| formula | symmetry | system | theory | remark | result | observed |
|---|---|---|---|---|---|---|
| ZnIn2Se4 | I-4 | +2.25% biaxial strain in the (001) plane, other dimensions held | PBEsol | doubtful | average electronic part of the relative permittivity 7.991; n$_{avg}$ (long-wavelength limit, mean over directions) 2.827 | ZnIn2Se4 (I-4): electronic permittivity = 6.84 (film, nanostructure, transmittance and reflectance) |
| Mg3CTe | Pm-3m | +1.2% biaxial strain in the (001) plane | PBEsol | doubtful | average electronic part of the relative permittivity 12.25 | - |
| rubidium hydride | Fm-3m, #225 | using the CsH cell parameters | PBEsol | - | average electronic part of the relative permittivity 2.812; n$_{avg}$ (long-wavelength limit, mean over directions) 1.677; Δn (n$_{e}$ − n$_{o}$) 0.000 | - |
| zincblende magnesium telluride | - | - | PBEsol | - | average electronic part of the relative permittivity 5.648; n$_{avg}$ (long-wavelength limit, mean over directions) 2.377; Δn (n$_{e}$ − n$_{o}$) 0.000 | - |